Computed values

Q: What does RPBE give for bilayer Ruddlesden-Popper Mo2Sr3O7?
A: The mean atomic volume is 14.1 Å3/atom.

Task: estimate the SCAN result for LuAlO3 (I4/mcm).
Answer: calculated minimum direct band gap 4.534 eV

Task: estimate the HSE06@PBE result for WSSe (P-3m1).
Answer: calculated electronic band gap 1.20 eV
As measured, WSSe (P3m1) has an optical gap of 1.84 eV (film, 1 layer, photoluminescence band centre).

Task: estimate the PBE+U result for ZnNi4O7 (C2/c).
Answer: formation energy -0.90 eV per atom

Task: estimate the rigid-ion Morse (force field) result for rock-salt ZnO (Fm-3m).
Answer: K0 191 GPa
As measured, ZnO (Fm-3m) has a bulk modulus of 191 GPa (powder, 300 K, X-ray P-V-T Birch-Murnaghan fit).

Q: What does rev-vdW-DF2 give for a sheet of Mo2SSe3 (remark: doubtful)?
A: The ionization potential is 5.34 eV.

Q: What does PBE+D3 give for ZnSiN2 (P3m1)?
A: The formation energy is -0.50 eV per atom.

Q: What does PBE give for an ultrathin sheet of ScTeCl?
A: The EA is 4.92 eV.